First-principles data

1. BaTiSi3O9 in P-6c2: DFT-HSE06 calculated electronic band gap 5.04 eV
2. LaYCuSi3 in Fmmm: DFT-r2SCAN average Bader volume of La 21.7 Å³, average Bader volume of Y 16.5 Å³, average Bader volume of Cu 18.0 Å³, average Bader volume of Si 21.4 Å³
3. C11H18O3 in P21: r2SCAN+rVV10 density-of-states mass of conduction electrons 3.4 m_0, effective density of states in the conduction band at 300 K 1.6e+20 cm^-3, energy difference between the first and second conduction bands 0.28 eV, hole effective mass 7.0 m_0, density-of-states mass md* for holes 5.8 m_0, valence band effective density of states Nv at 300 K 3.5e+20 cm^-3
4. orthorhombic Cu5MnSc6 in Immm: DFT-r2SCAN shear modulus μ 38.9 GPa, elastic modulus 102 GPa, Poisson ratio 0.31, density 5.11 g cm⁻³, bulk modulus 88.8 GPa, universal anisotropy factor AU 0.26
5. rhombohedral BaNiC2O6 in R-3m: r2SCAN+U volume 12.1 Å3/atom
6. monoclinic MgCa3Br2Cl6 in C2/m: r2SCAN+rVV10 effective mass of electrons along the crystallographic b axis 0.56 m_0, me* at 2° from [10−1] 0.57 m_0, electron effective mass at 25° from c* 0.81 m_0
7. KGdP4O12 in P21/c: DFT-r2SCAN volume 13.5 Å3/atom; vs observed: volume 13.55 Å³/atom (293 K, diffraction)
8. orthorhombic Rh8HfSb2 in Immm: DFT-r2SCAN Re(ε) at 633 nm -1.6, ε2 at 633 nm 28